DFT results

r2SCAN gives a two-dimensional crystal of Bi3AsSe6 a directionally averaged hole effective mass (harmonic mean) of 1.218 m0.
rev-vdW-DF2 gives SnPtTe4 in P2/m (-3% biaxial strain in the (010) plane, other dimensions held) a mean nearest-neighbour distance of 2.758 Å, a d_min(Sn–first shell) of 2.904 Å and a first-shell Sn bond distance (max.) of 2.978 Å.
PBE gives GaAlNAs in P3m1 (+1.5% uniaxial strain along [0001]) an average transverse strain of -0.357 %.
PBEsol predicts that rutile ruthenia (at 3 GPa) has a volume per atom of 10.2 Å³/atom. Experimentally, RuO2 (P42/mnm) at ambient pressure has a volume of 10.45 Å³/atom (diffraction).